First-principles data

Q: What does rMS-RPBEl give for LuFeZn4 (space group F-43m, no. 216)?
A: The average volume per atom is 15.2 Å^3/atom.

Task: estimate the DFT (PBEsol) result for Ca2NbIrO6 (space group Fm-3m).
Answer: average volume per atom 12.1 Å^3/atom

Q: What does DFT (PBEsol) give for Hg3Zn3Se4Te2 (space group P3m1, no. 156) (-4.5% uniaxial strain along [0001])?
A: The average volume per atom is 27.0 Å^3/atom.

Task: estimate the r2SCAN meta-GGA result for Ni2AuIn (space group P4_2/mmc, no. 131).
Answer: average volume per atom 14.4 Å^3/atom

Task: estimate the EAM (force field) result for Zr5Ni4Al (space group P4/m) (-0.8% uniaxial strain along [110]).
Answer: average volume per atom 16.9 Å^3/atom

Q: What does DFT (PBEsol) give for Mg4HgPbSe4Te2 (space group Cm)?
A: The average volume per atom is 30.3 Å^3/atom.

In experiments on NaNbO3 (Pm-3m), the volume is 12.24 Å³/atom (diffraction).
Task: estimate the DFT (PBEsol) result for NaNbO3 (space group Pm-3m, no. 221).
Answer: average volume per atom 12.3 Å^3/atom

Task: estimate the BEEF-vdW result for Mn2Ge (space group P63/mmc) (spins alternating (11-20) planes).
Answer: average volume per atom 13.2 Å^3/atom

Q: What does r2SCAN meta-GGA give for Cu12Si5 (space group R32, no. 155)?
A: The average volume per atom is 12.1 Å^3/atom.

Q: What does MACE-MPA-0 (machine-learned potential) give for Li2HSbS4 (space group P1, no. 1)?
A: The average volume per atom is 22.3 Å^3/atom.

Task: estimate the vdW-DF2 result for Zr3NiLiCuAl3 (space group P-62c, no. 190).
Answer: average volume per atom 17.4 Å^3/atom

Q: What does r2SCAN+rVV10 give for H4GeNCl3 (space group R3)?
A: The average volume per atom is 17.1 Å^3/atom.